Computed values

crystal	space group	system	observed	theory	remark	result
Hf₃SSe₃Te₂	P3m1	Cl dopant on a S site, substitution level 1/4	-	vdW-DF-cx	doubtful: it includes the strain energy of another functional's geometry	substitution energy E_sub 0.16 eV
Ba2SrPb2Nb4O15	P3m1	-	-	r²SCAN	-	formation energy -2.88 eV atom⁻¹
brownmillerite-type Sr₂In₂O₅	-	-	a = 15.84, b = 6.049, c = 5.81 Å (diffraction, on the paper's own axes)	r²SCAN	-	cell parameter a 15.89 Å; lattice constant b 6.079 Å; lattice parameter c 5.847 Å
Ti3Fe4Ga	P4/mmm	(110) surface, 4.1 Å film	-	r²SCAN	doubtful	net spin moment 0.57 μ_B/atom
TiSnPtS₆	Cm	2D sheet, 1 ML	-	HSE	-	calculated minimum direct energy gap 1.779 eV; harmonic mean of the directional hole effective masses 0.390 m₀
PtTe	R3̄m	Zr dopant on a Pt site, substitution level 1/14	-	PET-OMat-S (machine-learned potential)	doubtful: it includes the strain energy of another functional's geometry	substitution energy E_sub -0.61 eV
Ge7C	Pm	-	-	LDA	-	mean density of states in a window of roughly ±0.4 eV centred on EF 0.115 states/eV per atom
NbMoSeTe₃	P3m1	Ta dopant on a Nb site, substitution level 1/4	-	LDA	-	mean density of states in a window of roughly ±0.4 eV centred on EF 0.565 states/eV per atom; total magnetic moment per cell 0.003 μB; maximum spin magnetic moment on a single atom 0.001 μB
Cd4ZnSe5	R3m	(11-20) surface, 6.3 Å film	-	HSE	-	electron affinity 3.80 eV
Zr₅RuFe₄	P4/mmm	(110) facet, 8.9 Å slab	-	r²SCAN	doubtful	γ_surf 1.91 J/m²
CaF2	P-62m	neutral F vacancy (4-fold site), 54-atom cell	-	HSE	-	average outward breathing displacement of the defect's nearest neighbours -0.006 Å; greatest distance moved by any host atom 0.039 Å
Mg5Au3	P63/mcm	-	-	r²SCAN	-	cell parameter a 7.931 Å; lattice parameter c 5.637 Å
In₂SSeTe	Cm	2D sheet, 3 ML	-	rev-vdW-DF2	-	mean density of states in a window of roughly ±0.2 eV centred on EF 0.159 states/eV per atom
hexagonal FeGe	-	Ta dopant on a Ge site (site 2 of 2), substitution level 1/18	-	PET-OMat-S (machine-learned potential)	-	substitution energy E_sub 0.72 eV
HfNbTi₂O₈	Cmmm	-	-	SevenNet-l3i5 (machine-learned potential)	-	Hill shear modulus 85.75 GPa; VRH Young's modulus 225.6 GPa; Poisson's ratio νH in the Hill approximation 0.316; polycrystalline longitudinal sound velocity 7.354 km/s; polycrystalline shear wave velocity 3.817 km/s; elastic Debye temperature θD 561.2 K
Rh₃Pd	P4/mmm	(110) facet, 7.6 Å slab	-	HISS	doubtful: it includes the strain energy of another functional's geometry	γ_surf 2.43 J/m²
Hf3Ti2In3	P63/mcm	(10-10) surface, 14.2 Å film	-	r²SCAN	-	calculated energy band gap 0.00 eV
Pd₆InSb	P6̄m2	-	-	r²SCAN	-	mean density of states in a window of roughly ±0.4 eV centred on EF 0.396 states/eV per atom
KMnCl₃	P4/mbm	(100) facet, 10.3 Å slab	-	HSE	not the ground state	calculated energy band gap 4.12 eV
U₂W	I4/mmm	-	-	SOGGA	-	mean density of states in a window of roughly ±0.4 eV centred on EF 2.107 states/eV per atom
As₁₄In₂Te₁₉	P1	middle dopant pair	-	LDA	-	calculated energy gap between occupied and unoccupied states 0.000 eV
AgCoF4	Cmmm	-	-	HSE	not the ground state; doubtful	harmonic mean of the directional hole effective masses 2.175 m₀
α-quartz GeO₂	P3₁21	Cd dopant on a Ge site, 16.7% Cd-doped	-	GGA-PBEsol	-	total magnetic moment per cell 2 μB; maximum spin magnetic moment on a single atom 0.413 μB
VAu₃	I4/mmm	neutral vanadium vacancy defect, supercell size: 32 atoms	-	r²SCAN	-	mean density of states in a window of roughly ±0.4 eV centred on EF 0.628 states/eV per atom; spin polarization ratio near the Fermi energy 4.45 %; total magnetic moment per cell 2.76 μB; maximum spin magnetic moment on a single atom 2.571 μB
BaAgVTe3	P21/m	(001) surface, 9.5 Å film	-	GGA-PBEsol	-	calculated energy band gap 0.00 eV
BaRhCu₂	R3̄m	(112̄0) facet, 4.3 Å slab	-	r2SCAN+SOC	doubtful: it includes the strain energy of another functional's geometry	γ_surf 1.12 J/m²
Ti2RuCoSi2	Pmn21	-	-	r²SCAN	-	cell parameter a 3.815 Å; lattice constant b 6.129 Å; lattice parameter c 7.011 Å; D_calc 6.320 g/cm^3; average nearest-neighbor distance 2.432 Å; minimum nearest-neighbour distance 2.323 Å
Na₄GaI₅	C2/m	(110) facet, 8.6 Å slab	-	GGA-PBEsol	-	electron affinity 2.34 eV
seligmannite CuPbAsS₃	-	neutral As-on-S antisite defect (site 4 of 4), supercell size: 24 atoms	undoped CuPbAsS3 (orthorhombic, Pmn21): band gap 1.31 eV	B3LYP	-	calculated largest spacing between adjacent energy levels near the Fermi level 0.857 eV; calculated energy gap between occupied and unoccupied states 0.855 eV; total magnetic moment per cell 1 μB; maximum spin magnetic moment on a single atom 0.290 μB
Mg₄Zn₄S₇Se	P3m1	-	-	GGA-PBEsol	-	calculated largest spacing between adjacent energy levels near the Fermi level 1.911 eV; calculated energy gap between occupied and unoccupied states 1.911 eV
ScRhCoIn	F4̄3m	-	-	GGA-PBEsol	without LO-TO splitting	highest optical phonon frequency at Γ 245 cm⁻¹
Mg2Pd	I4/mcm	(100) surface, 12.6 Å film	-	r²SCAN	-	γ_surf 1.31 J/m²